{"formula": "HgIrLi2", "sg": "I4/mmm, #139", "xc": "HSE", "DOS within ~0.2 eV of E_F [states/eV per atom]": 0.279}
{"formula": "CdH2F4", "sg": "Fddd, #70", "xc": "GGA-PBEsol", "mean atomic volume [A^3/atom]": 10.3}
{"formula": "Zn4N", "sg": "Pm-3m, #221", "xc": "SevenNet-0 (machine-learned potential)", "frequency of the lowest Γ-point optical mode (negative values denote imaginary frequencies) [1/cm]": -78.32}
{"formula": "UNiP2", "sg": "P4/nmm, #129", "case": "+1% biaxial strain in the (001) plane", "xc": "GGA-PBEsol", "unit cell dimension a [Å]": 3.732, "lattice parameter c [Å]": 8.848, "ρ [g cm⁻³]": 9.665, "mean nearest-neighbour (NN) spacing [Å]": 2.516, "minimum distance from U to its nearest neighbors [Å]": 2.808, "longest center-to-vertex distance in the U coordination polyhedron [Å]": 2.982}
{"formula": "Pt3TaTeSe7", "sg": "Pm, #6", "xc": "rVV10", "DOS within ~0.4 eV of E_F [states/eV per atom]": 0.398}
{"formula": "Cs2CdSnTeSe3", "sg": "Cm, #8", "case": "on the lattice of Cs2ZnSnTeSe3", "xc": "HSE", "computed minimum direct band gap [eV]": 2.672, "hole eff. mass (directional harmonic avg.) [m0]": 0.631}
{"formula": "AuAgNi2In", "sg": "R3m, #160", "xc": "OFR2", "mean atomic volume [A^3/atom]": 15.4}
{"formula": "Hf4InC3", "sg": "P63/mmc, #194", "xc": "MACE-MPA-0 (machine-learned potential)", "bulk modulus B_0 [GPa]": 185}
{"formula": "TiMo4In", "sg": "F-43m, #216", "xc": "HSE", "remark": "doubtful: it includes the strain energy of another functional's geometry", "E_f [eV atom⁻¹]": 0.17}
{"formula": "AuAg", "sg": "R-3m", "xc": "GGA-PBEsol", "E_f [eV atom⁻¹]": -0.05, "observed": "Ag0.5Au0.5 (alloy, Fm-3m): formation enthalpy = -0.95 kcal/mol (solid solution)"}
{"formula": "cinnabar-type HgSe", "sg": "P3221, #154", "case": "at 2 GPa", "xc": "rev-vdW-DF2", "mean atomic volume [A^3/atom]": 25.0, "observed": "HgSe (F-43m) at ambient pressure: volume = 27.98 Å³/atom (diffraction)"}
{"formula": "Ni3Sn", "sg": "I4/mmm, #139", "xc": "HSE", "computed energy gap [eV]": 0.00, "observed": "Ni3Sn (P63/mmc): band gap = 0 eV (metallic, no gap)"}
{"formula": "RhNiAgAl3", "sg": "Amm2, #38", "xc": "BEEF-vdW", "mean atomic volume [A^3/atom]": 14.1}
{"formula": "ordered InAs0.875Sb0.125", "sg": "P-4m2, #115", "xc": "PET-OMAD-S (machine-learned potential)", "mean atomic volume [A^3/atom]": 29.0}
{"formula": "HgI", "sg": "F-43m", "case": "at 0.5 GPa", "xc": "GGA-PBEsol", "DOS within ~0.2 eV of E_F [states/eV per atom]": 0.785, "mean Fermi speed [10⁵ m/s]": 3.759}
{"formula": "XeF3", "sg": "P21/c, #14", "xc": "HSE06+D3(BJ)", "remark": "doubtful: it includes the strain energy of another functional's geometry", "E_f [eV atom⁻¹]": -0.57}
{"formula": "SrAuGa", "sg": "Pnma, #62", "xc": "GGA-PBEsol", "mean atomic volume [A^3/atom]": 23.0}
{"formula": "V6C3N", "sg": "R3, #146", "xc": "PBEsol+DMFT", "largest screened d-shell local moment in the paramagnetic phase [Bohr magnetons]": 0.161, "maximum short-time (τ = 0) d-shell moment [Bohr magnetons]": 1.791, "quasiparticle mass renormalisation": 1.273}
{"formula": "TiNbCo3Al3", "sg": "Pmm2", "xc": "PBEsol+SOC", "net magnetization [μB per atom]": 0.23}
{"formula": "InPd4BiSb2", "sg": "P1, #1", "xc": "HISS", "remark": "doubtful: it includes the strain energy of another functional's geometry", "E − E(Imm2 ordering) [meV atom⁻¹]": -10.54}
{"formula": "Ti4N3O", "sg": "Cmmm", "xc": "PBEsol+DMFT", "largest screened d-shell local moment in the paramagnetic phase [Bohr magnetons]": 0.096, "maximum short-time (τ = 0) d-shell moment [Bohr magnetons]": 1.450, "quasiparticle mass renormalisation": 1.213}
{"formula": "Ca3Au2AgTl3", "sg": "P-62m, #189", "case": "+1.5% biaxial strain in the (0001) plane", "xc": "r²SCAN", "remark": "doubtful", "DOS within ~0.2 eV of E_F [states/eV per atom]": 0.520, "E_strained − E_unstrained [meV atom⁻¹]": 3.109}
{"formula": "Cd3HgZn3S7", "sg": "R3m, #160", "xc": "LDA", "mean atomic volume [A^3/atom]": 22.0}
{"formula": "GaBr2", "sg": "C2/m, #12", "case": "at 1.5 GPa", "xc": "rev-vdW-DF2", "mean atomic volume [A^3/atom]": 29.3}